Calculations on the In₃P₂Sb(112̄0) surface (P3m1) (slab thickness = 6.6 Å) with DFT (LDA) yield an electron affinity (EA) of 4.70 eV.

With PBE+D3(BJ), we obtain for a nanosheet of Sn₃MgO₄ (Cm) (1 ML) (remark: doubtful) an electron affinity (EA) of 3.01 eV.

Calculations on BaZrO₃ (barium zirconium oxide) (Cmmm) (biaxially strained by +1.2% in the (110) plane) with DFT-PBE yield a cell length a of 5.936 Å, a b-axis lattice constant of 6.056 Å and a cell length c of 4.282 Å.

With HSE06@PBE, we obtain for ordered In₀.₇₅Ga₀.₂₅Te₀.₂₅Se₀.₇₅ (P3m1) a calculated widest band gap in the vicinity of the Fermi level of 0.877 eV and a calculated energy separation between the highest filled and lowest empty states of 0.877 eV.

Calculations on L11 NiCu (R-3m) with SevenNet-l3i5 (machine-learned potential) yield a ΔHf of 0.01 eV atom⁻¹.

Calculations on Zn₂C (P4₂/mnm) with DFT-PBEsol yield a ΔHf of 0.63 eV atom⁻¹.

With RPBE, we obtain for C substituting for N in willemite-II Si3N4 (I-43d) (1 in 16) (remark: doubtful: it includes the strain energy of another functional's geometry) an energy of substitution of 2.86 eV.

With SevenNet-0 (machine-learned potential), we obtain for CuGaS₂ (copper thiogallate) (P3m1) an average volume per atom of 19.4 A^3/atom. In experiments on CuGaS2 (I-42d), the volume is 18.72 Å³/atom (diffraction).

Calculations on InAu₂Ag₂Y (Imm2) with DFT-PBE (remark: doubtful: it includes the strain energy of another functional's geometry) yield a ΔHf of -0.34 eV atom⁻¹.

Calculations on the Si₅C(100) surface (I4̄m2) (H-terminated 3.6 Å slab) with DFT-PBEsol yield a slab thickness between the outermost non-H nuclei of 2.789 Å and a d_min (non-H atoms only) of 1.902 Å.

Calculations on the (100) surface of In2Ga3As5 (C2) (18.5 Å film) with HSE06@PBE yield an ionization potential (IP) of 5.10 eV.

Calculations on the In₆P₃SbAs₂(101̄0) surface (P31m) (slab thickness = 19.2 Å) with PBE+D3(BJ) yield an electron affinity (EA) of 3.99 eV.

With DFT-PBEsol, we obtain for Mo₅As₄ (I4/m) an electronic density of states near the Fermi level (within about 0.2 eV) of 0.468 states/eV per atom.

Calculations on ordered Zn₀.₅Cd₀.₅Te (P4̄m2) with DFT-r2SCAN yield a max. Γ phonon freq. (computed cell) of 168.9 cm^-1 and an excess enthalpy over a mechanical mixture of F4̄3m CdTe and F4̄3m ZnTe of 13.07 meV per atom.

Calculations on the (11-20) surface of TaNbCN (P3m1) (9.0 Å film) with DFT (LDA) yield an electronic density of states near the Fermi level (within about 0.2 eV) of 0.593 states/eV per atom.

Calculations on a Mg-on-Ti substitution (Mg_Ti) in NbTiB₂ (Amm2) (on 1 of 7 sublattice sites) with DFT-PBEsol (remark: doubtful: it relaxed to a cell whose proportions differ from the given one's by over 8%) yield an energy of substitution of 2.74 eV.

With DFT (LDA), we obtain for the B1 germanium carbide(001) surface (slab thickness = 19.5 Å) a calculated energy gap of 0.00 eV.

With MACE-MPA-0 (machine-learned potential), we obtain for RuZrBa₂O₆ (P4/mmm) an elastic stiffness c44 of 71.02 GPa and a max. Γ phonon freq. (computed cell) of 680.8 cm^-1.

Calculations on a nanosheet of HfTaSe₄ (P2/m) (1 ML) with PBE+D3(BJ) yield an electronic density of states near the Fermi level (within about 0.2 eV) of 0.358 states/eV per atom.

With DFT-PBE, we obtain for SnNiCu₂ (Pmn2₁) (remark: doubtful: it includes the strain energy of another functional's geometry) a ΔHf of 0.02 eV atom⁻¹. Experiment gives SnNiCu2 (alloy, Fm-3m) a formation enthalpy of -56.39 kJ/mol, or -0.1461 eV/atom (298 K, tin solution drop calorimetry).

Calculations on ordered Hf₀.₅Ti₀.₅O₂ (I4₁md) with DFT-PBEsol yield a ΔHf of -3.28 eV atom⁻¹. Experiment gives HfTiO4 (orthorhombic alpha-PbO2 type, disordered, Pbcn) a formation enthalpy of -2034 kJ/mol (powder, 298 K, oxide-melt solution calorimetry with tabulated oxide enthalpies).

Calculations on a neutral vacancy on the In sublattice (V_In) (next to 1 N) in In₆NP₅ (P2) (24-atom simulation cell) with AM05 (remark: doubtful: the moment doesn't fit the electron count, so bands are partly filled on this k-mesh) yield a total magnetic moment per cell of 0.747 μB and a maximum atom-resolved spin moment of 0.481 μB.

With DFT-PBE, we obtain for the ordered MgS₀.₅Se₀.₂₅Te₀.₂₅(112̄0) surface (P3m1) (slab thickness = 4.2 Å) an ionization potential (IP) of 6.29 eV.

Calculations on CaLaSn (P63/mmc) with DFT-PBE yield a calculated energy gap of 0.00 eV.

With SCAN, we obtain for ZrRbCsCl₆ (F4̄3m) (remark: doubtful: it includes the strain energy of another functional's geometry) a ΔHf of -2.30 eV atom⁻¹.

With DFT-PBE, we obtain for a neutral vacancy on the Ta sublattice (V_Ta) (site 1 of 2) in TaC (tantalum(IV) carbide) (P6₃mc) (32-atom simulation cell) an electronic density of states near the Fermi level (within about 0.4 eV) of 0.388 states/eV per atom.

With DFT-r2SCAN, we obtain for the AlIn₂As₂Sb(010) surface (Imm2) (slab thickness = 8.6 Å) an electron affinity (EA) of 3.89 eV.

Calculations on a Hg-on-Ga substitution (Hg_Ga) (6-fold site) in Ga₂In₂GeO₈ (P1) (on 1 of 4 sublattice sites) with DFT-PBEsol yield a total magnetic moment per cell of 0.999 μB and a maximum atom-resolved spin moment of 0.215 μB.

Calculations on a nanosheet of In₂Te₃ (indium sesquitelluride) (R3̄m) (3-layer slab) with PBE+D3(BJ) yield an E_vac − EF of 5.23 eV.

Calculations on Te substituting for I (4-fold site) in CsI3 (Pnma) (4.17% Te) with HSEsol yield a calculated widest band gap in the vicinity of the Fermi level of 1.134 eV, a calculated energy separation between the highest filled and lowest empty states of 1.060 eV, a total magnetic moment per cell of 1 μB and a maximum atom-resolved spin moment of 0.248 μB. Experiment gives undoped CsI3 (Pnma) a band gap of 1.79 eV (single crystal).

With GFN1-xTB (tight binding), we obtain for ordered Si₀.₈₇₅Ge₀.₁₂₅ (P4̄3m) a max. Γ phonon freq. (computed cell) of 438.8 cm^-1 and an enthalpy of mixing ΔH_mix with respect to pure Fd3̄m germanium and Fd3̄m silicon of -53.96 meV per atom.

With DFT-PBEsol, we obtain for ordered HfMo₀.₅W₀.₅Fe₄ (P3m1) (remark: doubtful) a ΔHf of -0.17 eV atom⁻¹.